Formula & Space group & Case & Theory & Remark & Result & observed \\
\hline
CoFeCs2F6 & P-3m1 & - & r²SCAN & - & max. atomic spin moment m_s 3.800 μ_B & - \\
FeBi2ScO6 & R3 & +1% equibiaxial strain in (0001) & GGA-PBEsol & not the ground state & max. atomic spin moment m_s 3.686 μ_B; strain energy 2.333 meV atom⁻¹; average in-plane normal stress (+ tensile, − compressive) 2.825 GPa & - \\
InCdEu6 & P-6m2 & - & r²SCAN & - & max. atomic spin moment m_s 7.159 μ_B & - \\
Co2K3F9 & P63/mmc & - & PBE+U & - & max. atomic spin moment m_s 3.230 μ_B & - \\
MnCdSeTe & P3m1 & - & GGA-PBEsol & - & max. atomic spin moment m_s 4.358 μ_B & - \\
CrCuO2 & C2/m & cell parameters taken from PdCrO2 & GGA-PBEsol & - & max. atomic spin moment m_s 2.697 μ_B & CrCuO2 (R-3m): ordered moment 2.8 μB (for Cr, give or take 0.2, the largest moment of an elliptical helix, at 5 K, by neutron diffraction, on a single crystal) \\
rock-salt CrN & Fm-3m & - & HSE & not the ground state & max. atomic spin moment m_s 2.819 μ_B & ordered moment 2.4 μB (for Cr, in the orthorhombic phase below the Néel point, by neutron diffraction) \\
Li2GeVO4 & Pmn21 & - & PBE+U & - & max. atomic spin moment m_s 2.700 μ_B & - \\
Co3RhO6 & Pc & - & r²SCAN & - & max. atomic spin moment m_s 2.310 μ_B & - \\
TaVO2Se2 & Cmmm & - & GGA-PBEsol & - & max. atomic spin moment m_s 1.381 μ_B & - \\
BiTiLa2O6 & R3 & at p = 2 GPa & PBE+U & - & max. atomic spin moment m_s 0.426 μ_B & - \\
Mn3LaSr2O7 & Pmmm & - & r²SCAN & - & max. atomic spin moment m_s 4.120 μ_B & - \\
CdPtEu & Pnma & - & PBE+U & - & max. atomic spin moment m_s 6.730 μ_B & - \\
MnFe2Ca3O8 & P21 & - & r²SCAN & - & max. atomic spin moment m_s 4.020 μ_B & - \\
TaFePb2O6 & Fm-3m & AFM, alternating (111) planes & GGA-PBEsol & - & max. atomic spin moment m_s 3.761 μ_B; energy relative to the ferromagnetically initialized state -113.0 meV per Fe atom & TaFePb2O6 (alloy, R3m): ordered moment 3.08 μB (for Fe, 10 K, neutron powder diffraction) \\
CeB3C3 & R3m & +3% equibiaxial strain in (0001) & GGA-PBEsol & - & max. atomic spin moment m_s 0.240 μ_B; strain energy 7.417 meV atom⁻¹; average in-plane normal stress (+ tensile, − compressive) 3.538 GPa & - \\